Calculated properties

| Crystal | Symmetry | System | Method | Remark | Result | lab value |
|---|---|---|---|---|---|---|
| Fe<sub>2</sub>B | I4/mcm | - | r²SCAN | - | N(E) within ~0.4 eV of E<sub>F</sub> 0.481 states/eV per atom; spin polarization around the Fermi energy -32.91 %; maximum spin magnetic moment on a single atom 2.375 μB | ordered moment 1.9 μB (tetragonal CuAl2-type, for Fe) |
| InAu<sub>2</sub>Bi | Pmmn | Cd replacing In (CdIn), site fraction 1/8 | SOGGA | - | N(E) within ~0.4 eV of E<sub>F</sub> 0.374 states/eV per atom | - |
| Hf<sub>2</sub>Zr<sub>3</sub>N<sub>4</sub> | P-3m1 | neutral Zr vacancy (VZr) (6-fold site), supercell size: 36 atoms | r2SCAN+SOC | - | N(E) within ~0.4 eV of E<sub>F</sub> 0.343 states/eV per atom | - |
| MgLaSn | I4/mmm | - | GGA-PBEsol | doubtful: the average over energy may be far from the value at the Fermi level itself, and can even change the other way | N(E) within ~0.4 eV of E<sub>F</sub> 0.531 states/eV per atom | - |
| Y8GaGe3Te4 | R-3m | - | vdW-DF3-opt2 | - | N(E) within ~0.4 eV of E<sub>F</sub> 0.452 states/eV per atom | - |
| Sr<sub>2</sub>PdGa<sub>10</sub> | I4/mmm | Na replacing Sr (NaSr), site fraction 1/4 | BEEF-vdW | - | N(E) within ~0.4 eV of E<sub>F</sub> 0.297 states/eV per atom | - |
| Ba<sub>2</sub>ScPbO<sub>6</sub> | Fm-3m | neutral C in an interstitial position (C<sub>i</sub>), supercell size: 30 atoms | r²SCAN | doubtful: the average over energy may be far from the value at the Fermi level itself, and can even change the other way | N(E) within ~0.4 eV of E<sub>F</sub> 0.089 states/eV per atom | - |
| Fe<sub>4</sub>CoNi<sub>15</sub> | P4/mmm | Mn replacing Fe (MnFe) (site 2 of 2), doped with 25% manganese | r2SCAN+rVV10 | - | N(E) within ~0.4 eV of E<sub>F</sub> 0.662 states/eV per atom; spin polarization around the Fermi energy -58.12 %; total spin moment m<sub>s</sub> of the cell 25.62 μB; maximum spin magnetic moment on a single atom 3.628 μB | - |
| Ag<sub>3</sub>O<sub>4</sub> | P2<sub>1</sub>/c | - | GGA-PBEsol | - | N(E) within ~0.4 eV of E<sub>F</sub> 0.433 states/eV per atom | - |
| CoAgCu<sub>3</sub> | I4mm | - | r²SCAN | - | N(E) within ~0.4 eV of E<sub>F</sub> 0.451 states/eV per atom; spin polarization around the Fermi energy -42.50 %; maximum spin magnetic moment on a single atom 1.937 μB | - |
| L12 Fe3Ga | Pm-3m | Pb substituting for Fe, 1 in 24 | BEEF-vdW | - | N(E) within ~0.4 eV of E<sub>F</sub> 0.593 states/eV per atom; spin polarization around the Fermi energy -47.45 %; total spin moment m<sub>s</sub> of the cell 51.19 μB; maximum spin magnetic moment on a single atom 2.362 μB | - |
| SnGe<sub>3</sub> | R3m | - | HSE06 | - | N(E) within ~0.4 eV of E<sub>F</sub> 0.041 states/eV per atom | - |
| CuZn<sub>2</sub>GaSe<sub>4</sub> | R3m | - | LDA | - | N(E) within ~0.4 eV of E<sub>F</sub> 0.206 states/eV per atom | - |
| CaPtZnAl<sub>2</sub> | I4mm | Mg replacing Zn (MgZn), site fraction 1/9 | GGA-PBEsol | - | N(E) within ~0.4 eV of E<sub>F</sub> 0.486 states/eV per atom | - |
| Ni2BiSbAs2 | P21 | - | HSE06 | - | N(E) within ~0.4 eV of E<sub>F</sub> 0.265 states/eV per atom | - |
| YbRh<sub>2</sub>Si<sub>2</sub> | I4/mmm | neutral Rh vacancy (VRh), supercell size: 25 atoms | MS2 | doubtful | N(E) within ~0.4 eV of E<sub>F</sub> 0.386 states/eV per atom | - |
| ThSi2-type YSi<sub>2</sub> | I4<sub>1</sub>/amd | K replacing Y (KY), doped with 10% potassium | LDA | - | N(E) within ~0.4 eV of E<sub>F</sub> 0.442 states/eV per atom | - |
| YRuGa | P-6m2 | neutral Y vacancy (VY), supercell size: 36 atoms | SOGGA | - | N(E) within ~0.4 eV of E<sub>F</sub> 0.646 states/eV per atom | - |
| W<sub>2</sub>CoPt<sub>4</sub>Cu | Pmmm | - | r²SCAN | - | N(E) within ~0.4 eV of E<sub>F</sub> 0.990 states/eV per atom; maximum spin magnetic moment on a single atom 1.962 μB | - |
| Sc<sub>4</sub>MoAl<sub>3</sub> | I4/mmm | Ti replacing Sc (TiSc), doped with 5% titanium | r²SCAN | doubtful: the average over energy may be far from the value at the Fermi level itself, and can even change the other way | N(E) within ~0.4 eV of E<sub>F</sub> 0.513 states/eV per atom | - |
| VCrPd14 | P4/mmm | neutral V-on-Pd antisite (site 3 of 5), 32-atom cell | TASK | - | N(E) within ~0.4 eV of E<sub>F</sub> 1.005 states/eV per atom; spin polarization around the Fermi energy 45.33 %; total spin moment m<sub>s</sub> of the cell 10.71 μB; maximum spin magnetic moment on a single atom 3.711 μB | - |
| L12 CrPt<sub>3</sub> | - | Ge replacing Pt (GePt), doped with 8.33% germanium | TASK | - | N(E) within ~0.4 eV of E<sub>F</sub> 0.846 states/eV per atom; spin polarization around the Fermi energy 62.44 %; total spin moment m<sub>s</sub> of the cell 13.53 μB; maximum spin magnetic moment on a single atom 3.596 μB | - |
| ZrTiFe<sub>2</sub> | P4/mmm | Nb replacing Ti (NbTi), site fraction 1/8 | GGA-PBEsol | - | N(E) within ~0.4 eV of E<sub>F</sub> 0.745 states/eV per atom | - |
| Ti<sub>3</sub>VGe<sub>4</sub>Si<sub>4</sub> | C2 | neutral Ge vacancy (Vac<sub>Ge</sub>) (next to 3 Ge, 2 Si, 2 Ti and 3 V), supercell size: 36 atoms | r2SCAN+SOC | - | N(E) within ~0.4 eV of E<sub>F</sub> 0.413 states/eV per atom | - |
| Ta<sub>3</sub>WS<sub>7</sub>Se | Cm | neutral Ta vacancy (VTa) (site 3 of 3), supercell size: 36 atoms | r²SCAN | - | N(E) within ~0.4 eV of E<sub>F</sub> 0.487 states/eV per atom | - |
| YRh<sub>3</sub>P | I4mm | neutral interstitial P (P<sub>i</sub>), supercell size: 25 atoms | HSE06 | - | N(E) within ~0.4 eV of E<sub>F</sub> 0.344 states/eV per atom | - |
| Ca2InGaN2 | P4mm | Al substituting for Ga, 1 in 4 | r²SCAN | - | N(E) within ~0.4 eV of E<sub>F</sub> 0.108 states/eV per atom | - |
| Ga4PBi3 | P-43m | - | HSE06 | - | N(E) within ~0.4 eV of E<sub>F</sub> 0.046 states/eV per atom | - |
| Mg<sub>2</sub>ZrRh | F-43m | In replacing Mg (InMg) (next to 4 Mg and 4 Zr), site fraction 1/16 | GGA-PBEsol | - | N(E) within ~0.4 eV of E<sub>F</sub> 0.791 states/eV per atom | - |
| ZrSnS<sub>2</sub>Te<sub>2</sub> | P3m1 | Sb replacing Sn (SbSn) (next to 6 Te), site fraction 1/8 | HSE06 | - | N(E) within ~0.4 eV of E<sub>F</sub> 0.258 states/eV per atom | - |
| Ba<sub>6</sub>NO<sub>3</sub>F<sub>2</sub> | C2/m | - | SG4 | - | N(E) within ~0.4 eV of E<sub>F</sub> 0.198 states/eV per atom | - |
| LaAuSi | P-6m2 | - | r²SCAN | - | N(E) within ~0.4 eV of E<sub>F</sub> 0.570 states/eV per atom | - |